crystal; space group; case; theory; remark; result; lab value
CaSiF6; R-3, No. 148; +2% uniaxial strain along [0001]; HSE06 hybrid DFT; doubtful: two programs disagree under PBEsol; cell parameter a 5.454 Å; unstrained CaSiF6 (R-3): a = 5.35, c = 13.583 Å (laboratory powder X-ray diffraction)
C26H26S2; P-1, No. 2; at 2 GPa; r2SCAN+D3(BJ); -; "cell parameter a 4.265 Å; b-axis length 8.987 Å; c-axis length 11.72 Å; theoretical density 1.539 g cm⁻³; mean nearest-neighbour (NN) spacing 1.167 Å; minimum first-shell distance around C 1.079 Å"; C26H26S2 (P-1): a = 4.584, b = 9.223, c = 12.488 Å (single crystal, 120 K, single-crystal X-ray diffraction, on the paper's own axes)
PbGe4SiN8; I-4; +1.6% uniaxial strain along [001]; HSE06 hybrid DFT; -; "cell parameter a 6.840 Å; c-axis length 7.073 Å; theoretical density 6.401 g cm⁻³; mean nearest-neighbour (NN) spacing 1.818 Å; minimum first-shell distance around Ge 1.801 Å; longest center-to-vertex distance in the Ge coordination polyhedron 1.910 Å"; -
C10Br8N2; P21/c; at 3 GPa; r2SCAN+D3(BJ); -; "cell parameter a 5.738 Å; b-axis length 10.19 Å; c-axis length 12.05 Å; theoretical density 3.710 g cm⁻³; mean nearest-neighbour (NN) spacing 1.575 Å; minimum first-shell distance around N 1.174 Å"; -
Lu3ScGe4; Cm; +1% biaxial strain in the (010) plane; r2SCAN meta-GGA; -; "cell parameter a 8.321 Å; b-axis length 7.644 Å; c-axis length 5.629 Å; theoretical density 8.588 g cm⁻³; mean nearest-neighbour (NN) spacing 2.758 Å; minimum first-shell distance around Ge 2.648 Å"; -
monoclinic NbTe2; C2/m; +3% biaxial strain in the (010) plane; r2SCAN meta-GGA; -; "cell parameter a 15.51 Å; b-axis length 3.650 Å; c-axis length 9.894 Å; theoretical density 6.666 g cm⁻³; mean nearest-neighbour (NN) spacing 2.758 Å; minimum first-shell distance around Te 2.689 Å"; "NbTe2 (distorted 1T (1T') monoclinic, C2/m): a = 19.39, b = 3.642, c = 9.375 Å (300 K, X-ray diffraction, on the paper's own axes); unstrained NbTe2 (C2/m): density 7.6 g/cm³"
Y2CoPdC; P4/mmm; -; r2SCAN meta-GGA; -; "cell parameter a 4.967 Å; c-axis length 3.571 Å; theoretical density 6.693 g cm⁻³; mean nearest-neighbour (NN) spacing 2.319 Å; minimum first-shell distance around Co 1.786 Å; longest center-to-vertex distance in the Co coordination polyhedron 1.786 Å"; -
RhOsLa2Si4; Amm2, No. 38; +1% uniaxial strain along [100]; r2SCAN meta-GGA; -; "cell parameter a 4.175 Å; b-axis length 4.262 Å; c-axis length 17.23 Å; theoretical density 7.402 g cm⁻³; mean nearest-neighbour (NN) spacing 2.598 Å; minimum first-shell distance around Os 2.383 Å"; -
SrAu2F12; P-4m2; -; HSE06+D3; -; "cell parameter a 6.108 Å; c-axis length 6.790 Å; theoretical density 4.650 g cm⁻³; mean nearest-neighbour (NN) spacing 1.950 Å"; -
Ga4InP2N2Sb; Cm, No. 8; at 7.5 GPa; r2SCAN meta-GGA; -; "cell parameter a 12.23 Å; b-axis length 3.637 Å; c-axis length 9.049 Å; theoretical density 5.789 g cm⁻³; mean nearest-neighbour (NN) spacing 2.095 Å; minimum first-shell distance around Sb 2.536 Å"; -
Zn3AuCd2; R-3m, No. 166; +1% biaxial strain in the (0001) plane; r2SCAN meta-GGA; -; "cell parameter a 5.368 Å; c-axis length 12.51 Å; theoretical density 9.863 g cm⁻³; mean nearest-neighbour (NN) spacing 2.744 Å; minimum first-shell distance around Cd 3.038 Å; longest center-to-vertex distance in the Cd coordination polyhedron 3.275 Å"; -
Mg2Ca6CN; P4/mmm, No. 123; at 2 GPa; r2SCAN meta-GGA; -; "cell parameter a 5.015 Å; c-axis length 9.991 Å; theoretical density 2.082 g cm⁻³; mean nearest-neighbour (NN) spacing 2.691 Å; minimum first-shell distance around Mg 3.528 Å; longest center-to-vertex distance in the Mg coordination polyhedron 3.551 Å"; -
NiCo2TiSi5; P3m1, No. 156; -; r2SCAN meta-GGA; -; "cell parameter a 3.816 Å; c-axis length 9.405 Å; theoretical density 5.109 g cm⁻³; mean nearest-neighbour (NN) spacing 2.310 Å"; -
Mo2AgLuO8; P-3m1, No. 164; at 15 GPa; HSE06 hybrid DFT; -; "cell parameter a 5.770 Å; c-axis length 5.816 Å; theoretical density 5.969 g cm⁻³; mean nearest-neighbour (NN) spacing 1.813 Å; minimum first-shell distance around Ag 2.342 Å; longest center-to-vertex distance in the Ag coordination polyhedron 2.342 Å"; -
PtMn3; Pm-3n, No. 223; spins 120° order; GGA-PBEsol; -; "cell parameter a 4.592 Å; theoretical density 12.34 g cm⁻³; mean nearest-neighbour (NN) spacing 2.364 Å"; -
Sn8Si7C; R3m; -; r2SCAN meta-GGA; -; "cell parameter a 4.166 Å; c-axis length 82.34 Å; theoretical density 4.662 g cm⁻³; mean nearest-neighbour (NN) spacing 2.480 Å"; -
Ni5Pt2Co; I4/mmm, No. 139; -; r2SCAN meta-GGA; -; "cell parameter a 3.754 Å; c-axis length 13.55 Å; theoretical density 12.91 g cm⁻³; mean nearest-neighbour (NN) spacing 2.482 Å"; -
chlorothiazide form I (C7H6ClN3O4S2); -; -; HSE06+D3; -; "cell parameter a 4.869 Å; b-axis length 6.361 Å; c-axis length 8.910 Å; theoretical density 1.880 g cm⁻³; mean nearest-neighbour (NN) spacing 1.245 Å; minimum first-shell distance around O 1.420 Å"; a = 4.875, b = 6.401, c = 8.98 Å (single crystal, 293 K, single-crystal X-ray diffraction, on the paper's own axes)
MgBeSi2As4; I-4; -; HSE06 hybrid DFT; -; "cell parameter a 5.565 Å; c-axis length 10.87 Å; theoretical density 3.838 g cm⁻³; mean nearest-neighbour (NN) spacing 2.349 Å; minimum first-shell distance around Mg 2.542 Å; longest center-to-vertex distance in the Mg coordination polyhedron 2.542 Å"; -
Ba4Hf3RuO12; P4/mmm; -; r2SCAN meta-GGA; -; "cell parameter a 4.134 Å; c-axis length 16.48 Å; theoretical density 8.121 g cm⁻³; mean nearest-neighbour (NN) spacing 2.220 Å"; -
AlKSeTe; I2_12_12_1, No. 24; -; r2SCAN meta-GGA; -; "cell parameter a 7.301 Å; b-axis length 7.629 Å; c-axis length 9.391 Å; theoretical density 3.462 g cm⁻³; mean nearest-neighbour (NN) spacing 2.688 Å"; -
Al4IrNiLu2; Amm2, No. 38; -1.5% biaxial strain in the (010) plane; r2SCAN meta-GGA; -; "cell parameter a 6.833 Å; b-axis length 4.125 Å; c-axis length 9.774 Å; theoretical density 8.544 g cm⁻³; mean nearest-neighbour (NN) spacing 2.538 Å; minimum first-shell distance around Ni 2.434 Å"; -
Mo5TaTi; Fmm2, No. 42; -; r2SCAN meta-GGA; -; "cell parameter a 3.172 Å; b-axis length 4.538 Å; c-axis length 31.09 Å; theoretical density 10.52 g cm⁻³; mean nearest-neighbour (NN) spacing 2.711 Å"; -
Al4Co5Ti; P4/mmm, No. 123; -; GGA-PBEsol; -; "cell parameter a 2.869 Å; c-axis length 14.04 Å; theoretical density 6.471 g cm⁻³; mean nearest-neighbour (NN) spacing 2.458 Å"; -